RbMnBi (P4/nmm) / LDA / maximum site-projected spin moment 3.739 μ_B [experiment: ordered moment 4.24 μB (powder, for Mn, 4.2 K, neutron diffraction)]
praseodymium oxytelluride (P3̄m1) / HSEsol / maximum site-projected spin moment 1.888 μ_B
Ca₂CuF₈ (C2/m) / AM05 / maximum site-projected spin moment 0.000 μ_B
SmSF (R3̄m) / HSE06 / maximum site-projected spin moment 5.013 μ_B
Ta₂VO₆ (P4₂/mnm), +1% biaxial strain in the (001) plane / LDA (remark: not the ground state) / maximum site-projected spin moment 2.322 μ_B
PbCo₂F₆ (P3̄1m) / AM05 / maximum site-projected spin moment 2.557 μ_B
chromous oxide (P4₂/mmc), -0.8% biaxial strain in the (001) plane / TASK / maximum site-projected spin moment 3.555 μ_B
LiMgFeO₃ (Imm2) / HSE06 / maximum site-projected spin moment 4.164 μ_B